Simulation summary

Task: estimate the r2SCAN meta-GGA result for Nb$_5$O$_{12}$ (I-4).
Answer: calculated band gap 0.00 eV

Task: estimate the r²SCAN+rVV10 result for Eu$_2$O$_2$Br (C2/m) (remark: the magnetic order is undecided).
Answer: largest atomic moment 6.35 μB, magnetisation 1.49 T, size of the spin polarisation at Fermi level 100 % and lead of parallel spins over the best other order 2 meV per magnetic atom

Q: What does HSE06 hybrid DFT give for KCuSe (P63/mmc)?
A: The calculated band gap is 1.35 eV.

Q: What does r2SCAN meta-GGA give for manganese carbodiimide (R-3m)?
A: The density is 3.46 g/cm³ and the cohesive energy is 5.41 eV/atom.

Task: estimate the r²SCAN+U result for Ni$_2$InRuO$_6$ (R3).
Answer: volume 10.8 Å³/atom

Task: estimate the r2SCAN meta-GGA result for LiMnGa$_4$ (P4$_2$/mmc).
Answer: largest atomic moment 2.67 μB, magnetisation 0.00 T, size of the spin polarisation at Fermi level 0.0 % and lead of parallel spins over the best other order -118 meV per magnetic atom

Q: What does LAK give for Sr$_2$MgP$_2$ (Ibam)?
A: The magnetic moment is 0.00 μB/atom.

Q: What does r²SCAN+U+rVV10 give for chromium oxyhydroxide (Pmn2$_1$)?
A: The density is 4.55 g/cm³ and the energy above competing phases is -18 meV/atom.
Measurements on CrO(OH) (bracewellite, Pnma) find a density of 4.47 g/cm³ (single crystal).

Q: What does HSE06 hybrid DFT give for ZrSi$_2$S$_6$ (C222)?
A: The calculated band gap is 2.89 eV.

Task: estimate the r²SCAN+D4 result for HgAsO$_3$ (P-31m).
Answer: calculated band gap 1.90 eV

Q: What does r2SCAN meta-GGA give for Pd$_{12}$Te$_5$ (I4/m)?
A: The formation energy is -0.27 eV/atom.

Q: What does PBEsol+DMFT at 600 K with a fixed double counting, paramagnetic give for full-Heusler LuCo$_2$Sn (double counting: fixed, kelvin: 600)?
A: The paramagnet's gap by DMFT is 0.0 eV, the mass enhancement by DMFT is 2.2, the electronic heat capacity coefficient γ by DMFT, per formula unit is 45.0 mJ/(mol K²), the paramagnet's largest lasting local moment along one axis by DMFT is 0.6 μB and the largest instantaneous local moment along one axis by DMFT is 1.46 μB.

Q: What does r2SCAN meta-GGA give for RbCoS$_2$ (R-3m)?
A: The volume is 19.4 Å³/atom.

Task: estimate the r2SCAN meta-GGA result for wolframite InTaO4 (P2/c).
Answer: shear modulus 76 GPa and Young's modulus 202 GPa

Task: estimate the r²SCAN+rVV10 result for BaNiN (Pnma).
Answer: volume 20.0 Å³/atom

Q: What does r2SCAN meta-GGA give for Fe2Co4ZnAs (P4/mmm)?
A: The formation energy is -0.12 eV/atom.

Task: estimate the r2SCAN meta-GGA result for Pt2Mo-type VNi$_2$.
Answer: shear modulus 95 GPa and Young's modulus 250 GPa

Q: What does r²SCAN+rVV10 give for Li$_9$La$_2$Ge$_4$ (C2/m) (non-spin-polarized)?
A: The formation energy is -0.41 eV/atom.

Task: estimate the r²SCAN+rVV10 result for LaSiTe$_3$ (P2$_1$/c).
Answer: volume 32.1 Å³/atom

Task: estimate the optB86b-vdW result for CuSnF$_8$ (Cmmm) (remark: the magnetic order is undecided).
Answer: magnetic moment 0.10 μB/atom

Q: What does r2SCAN meta-GGA give for UNiGa$_5$ (P4/mmm)?
A: The bulk modulus is 102 GPa.

Task: estimate the DD-r²SCANH with spin-orbit coupling result for Ba$_2$NbO$_3$N (Cmcm).
Answer: excess of the least direct gap over the band gap by DD-r2SCANH 0.00 eV

Task: estimate the r2SCAN meta-GGA result for Tm2O3 (Pmn21).
Answer: volume 13.3 Å³/atom
Measurements on Tm2O3 (Ia-3) find a volume of 14.43 Å³/atom (diffraction).

Q: What does r²SCAN+D4 give for zirconium oxysulfide (R-3m)?
A: The magnetic moment is 0.00 μB/atom.

Q: What does DFT (PBE) give for vanadium dioxide (Pnma)?
A: The density is 5.07 g/cm³, the energy above competing phases is 175 meV/atom, the cohesive energy is 6.07 eV/atom and the states at Fermi level is 0.28 per eV per atom.
In the lab, VO2 (P21/c) shows a density of 4.65 g/cm³ (specific gravity) and a cohesive energy of 5.96 eV per atom (heats of formation).

Task: estimate the r2SCAN meta-GGA result for TaFeB3 (Cmcm).
Answer: volume 8.8 Å³/atom

Task: estimate the r2SCAN meta-GGA result for Tl₂AgGaF₆ (I4/m).
Answer: magnetic moment 0.00 μB/atom

Task: estimate the r2SCAN meta-GGA result for LiTa$_2$NSe$_2$ (R-3m).
Answer: volume 14.8 Å³/atom

Q: What does r²SCAN+rVV10 give for BaPdSe$_2$S$_4$ (P4$_2$/m)?
A: The density is 4.34 g/cm³, the energy above competing phases is 43 meV/atom and the cohesive energy is 3.79 eV/atom.

Q: What does r²SCAN+rVV10 give for TlScAlF$_7$ (P2$_1$)?
A: The formation energy is -3.69 eV/atom.

Task: estimate the r2SCAN meta-GGA result for CaUAs$_2$ (R-3m).
Answer: largest atomic moment 2.15 μB, magnetisation 0.00 T and lead of parallel spins over the best other order -36 meV per magnetic atom

Q: What does DFT (PBE) give for PtSnSb$_2$ (Immm)?
A: The magnetic moment is 0.00 μB/atom.